{"compound": "SrGe2V2O8", "space_group": "P-3c1", "method": "PBE+U", "formation energy [eV per atom]": -2.44}
{"compound": "HfZrO4", "space_group": "Pmmn", "system": "under 4.5 GPa", "method": "PBEsol", "volume [Å³ per atom]": 10.7}
{"compound": "Ge3Si3N8", "space_group": "Pm", "system": "+1.6% biaxial strain in the (010) plane", "method": "r2SCAN", "remark": "doubtful", "hole mass (harmonic mean over directions) [m_e]": 5.046}
{"compound": "K4ZnP2", "space_group": "C2221", "method": "r2SCAN", "electron effective mass [electron masses]": 0.28}
{"compound": "CdIn2Se2Te2", "space_group": "Aem2", "method": "HSE06@PBE", "computed band gap [eV]": 1.24}
{"compound": "InS", "system": "2D slab", "method": "r²SCAN+rVV10", "electron affinity [eV]": 3.63}
{"compound": "Hf6CN5", "space_group": "P-3m1", "method": "LAK", "remark": "doubtful: it includes the strain energy of another functional's geometry", "formation energy [eV per atom]": -1.72}
{"compound": "CaI2", "space_group": "Pnnm", "expt.": "CaI2 (P-3m1): refractive index 1.8 (at 410 nm)", "method": "PBEsol", "lowest optical phonon at the zone centre (negative if imaginary) [cm⁻¹]": 33.30, "mean electronic relative permittivity": 3.989, "long-wavelength refractive index (mean over directions)": 1.997}
{"compound": "SrHgPBr", "space_group": "Pmm2", "method": "LDA", "remark": "doubtful: the gap is so narrow that the bands may be inverted", "hole mass (harmonic mean over directions) [m_e]": 0.928}
{"compound": "NbAg5Sn2", "space_group": "Pmm2", "method": "LAK", "density of states within about 0.2 eV of the Fermi level [states/eV per atom]": 0.495}
{"compound": "BC8 Si", "system": "+2% biaxial (001) strain at constant perpendicular cell length", "expt.": "unstrained Si (Ia-3): band gap 0.03 eV (far-infrared transmission)", "method": "PBE", "computed band gap [eV]": 0.00}
{"compound": "NaMnAs", "space_group": "P4/nmm", "system": "in the NaMnP lattice", "method": "PBE", "magnetic moment [μB per atom]": 0.53}
{"compound": "beta-LiAl", "method": "r2SCAN", "density of states within about 0.2 eV of the Fermi level [states/eV per atom]": 0.138}
{"compound": "LuSc3Ga2Al2O12", "space_group": "R3", "method": "r²SCANh", "computed band gap [eV]": 5.90}
{"compound": "BaSrHfSnO6", "space_group": "P4/nmm", "method": "PBE", "electron effective mass [electron masses]": 0.31}
{"compound": "Zn2GeGa5", "space_group": "P3m1", "method": "PBEsol", "remark": "doubtful", "density of states within about 0.2 eV of the Fermi level [states/eV per atom]": 0.358}
{"compound": "In5P2As3", "space_group": "Cm", "method": "PET-OMat-S (machine-learned potential)", "formation energy [eV per atom]": -0.23}
{"compound": "ScIn2AlO6", "space_group": "R3", "system": "+1.2% biaxial strain in the (0001) plane", "method": "PBEsol", "energy relative to the unstrained cell [meV/atom]": 3.631, "mean in-plane stress, positive in tension [GPa]": 4.414}
{"compound": "Ga3AlO6", "space_group": "Cm", "system": "-3.6% uniaxial strain along [010]", "method": "PET-OMAD-S (machine-learned potential)", "volume [Å³ per atom]": 10.2}
{"compound": "Ir2PtPdSi4", "space_group": "Pm", "system": "+1.6% biaxial (001) strain at constant perpendicular cell length", "method": "r2SCAN", "computed band gap [eV]": 0.00}
{"compound": "Cd4SSeTe2", "space_group": "Pm", "method": "MACE-MPA-0 (machine-learned potential)", "remark": "without LO-TO splitting", "highest zone-center phonon [cm⁻¹]": 235}
{"compound": "Na2LiAg2F5", "space_group": "Imm2", "method": "PBEsol", "computed smallest direct gap [eV]": 1.246}
{"compound": "Sr2ZrPbO6", "space_group": "Amm2", "method": "PBEsol", "remark": "without LO-TO splitting", "highest zone-center phonon [cm⁻¹]": 731}
{"compound": "SnSi5C6", "space_group": "P3m1", "method": "PBEsol", "lattice constant a [Å]": 3.159, "lattice constant c [Å]": 15.58, "density [g/cm³]": 4.083, "mean distance to the nearest neighbour [Å]": 1.899}
{"compound": "In4PAs3", "space_group": "Cm", "method": "r2SCAN", "electron effective mass [electron masses]": 0.02}
{"compound": "Cs2NaInCl6", "space_group": "Fm-3m", "system": "+1.6% biaxial (001) strain at constant perpendicular cell length", "expt.": "unstrained Cs2NaInCl6 (Fm-3m): optical gap 4.9 eV (powder, UV-vis absorption)", "method": "HSE06@PBE", "computed smallest direct gap [eV]": 4.491}
{"compound": "Cu3Au-type AuAg3", "method": "PET-OMat-S (machine-learned potential)", "shear modulus (Hill average) [GPa]": 23.43, "Young's modulus (Hill average) [GPa]": 65.04, "elastic constant C11 [GPa]": 113.6, "elastic constant C12 [GPa]": 88.06, "elastic constant C44 [GPa]": 35.17, "Poisson's ratio (Hill average)": 0.388}
{"compound": "Ir5Sn7", "space_group": "I4mm", "system": "uniaxially strained by +3% along [001]", "method": "MACE-MPA-0 (machine-learned potential)", "energy relative to the unstrained cell [meV/atom]": 8.274, "uniaxial stress, positive in tension [GPa]": 4.380}
{"compound": "NbMoSe3Te", "space_group": "P3m1", "method": "PBE+D3(BJ)", "formation energy [eV per atom]": -0.64}
{"compound": "Ag2CuSn", "space_group": "Pmn2_1", "system": "under 5 GPa", "method": "PW91", "density of states within about 0.2 eV of the Fermi level [states/eV per atom]": 0.243}
{"compound": "ThGeSe", "space_group": "I4/mmm", "system": "-2.4% uniaxial strain along [100]", "expt.": "unstrained ThGeSe (P4/nmm): density 8.91 g/cm³ (from X-ray cell)", "method": "r2SCAN", "lattice constant c [Å]": 17.77, "density [g/cm³]": 8.855, "mean distance to the nearest neighbour [Å]": 2.961, "shortest distance from Th to its first shell of neighbours [Å]": 3.018, "longest distance from Th to its first shell of neighbours [Å]": 3.182, "mean transverse strain [%]": 0.665}
{"compound": "HfSiO4", "space_group": "F-43m", "system": "uniaxially strained by -2.4% along [111]", "expt.": "unstrained HfSiO4 (I41/amd): highest zone-centre phonon 1022 cm⁻¹ (powder, Raman spectroscopy)", "method": "PBEsol", "remark": "without LO-TO splitting", "highest zone-center phonon [cm⁻¹]": 1082}